Calculated properties

Formula  Space group  System  Theory  Remark  Result  experiment
ScIn3O6  Cm, no. 8  -  PBEsol  -  hole mass (harmonic mean over directions) 2.253 m_e  -
ordered Sn0.5Ge0.5Se  Pmn21, no. 31  -2.25% (010) biaxial strain, out-of-plane dimension fixed  HSE06  -  calculated band gap 0.3 eV  -
Sc2InGaO6  R3, no. 146  uniaxially strained by +3% along [1-100]  r2SCAN+D3(BJ)  doubtful  hole mass (harmonic mean over directions) 2.006 m_e  -
Ga2NSb  P3m1, no. 156  -  PBEsol  -  density of states within about 0.2 eV of the Fermi level 0.353 states/eV per atom  -
NbW3  Ama2  -  PBEsol  -  formation energy 0.1 eV per atom  -
PbSe2O5  P21/c  -1.5% uniaxial strain along [010], other dimensions held  HSE06@PBE  -  calculated band gap 4.4 eV  -
KNbO3  Pm-3m, no. 221  -  PBE  -  bulk modulus 175 GPa  KNbO3 (orthorhombic, Amm2): bulk modulus 143 GPa (300 K, isothermal, Murnaghan fit up to 12 GPa, X-ray diffraction under pressure)
fluorite CdF2  -  -  r2SCAN  -  volume 13 Å³ per atom  volume 13.03 Å³/atom (diffraction)
MgSiO3  R32  -  GW (G0W0 from PBEsol)  -  calculated band gap 7.5 eV  MgSiO3 (enstatite, Pbca): band gap 8.8 eV (300 K, normal-incidence specular reflectance)
TlGaAs2  P4/mmm, no. 123  -  PET-MAD-S 1.6 (machine-learned potential)  without LO-TO splitting  highest zone-center phonon 271 cm⁻¹  -
Eu2AgCuAs2  P-6m2, no. 187  -  MACE-MPA-0 (machine-learned potential)  -  shear modulus (Hill average) 28.90 GPa; Young's modulus (Hill average) 73.90 GPa; elastic constant C11 115.2 GPa; elastic constant C12 49.63 GPa; elastic constant C13 33.51 GPa; elastic constant C33 64.47 GPa  -
AgCuCl2  P3m1, no. 156  -2.4% (0001) biaxial strain  r2SCAN  -  calculated band gap 0.6 eV  -
InF3  Fm-3m  on the lattice of BiF3  LDA  -  density of states within about 0.2 eV of the Fermi level 0.058 states/eV per atom  -
AsTe  P63/mmc, no. 194  NiAs-type starting geometry  r2SCAN  -  density 6.500 g/cm³; mean distance to the nearest neighbour 2.970 Å; lattice constant a 3.997 Å; lattice constant c 7.477 Å; shortest distance from Te to another atom 2.970 Å  -
Eu2ZnGe3  P-3m1, no. 164  -  PBE+U  -  largest spin moment on one atom 6.740 μB  -
ordered Mg0.5Zn0.5O  P3m1, no. 156  -  PBEsol+U  -  volume 11 Å³ per atom  -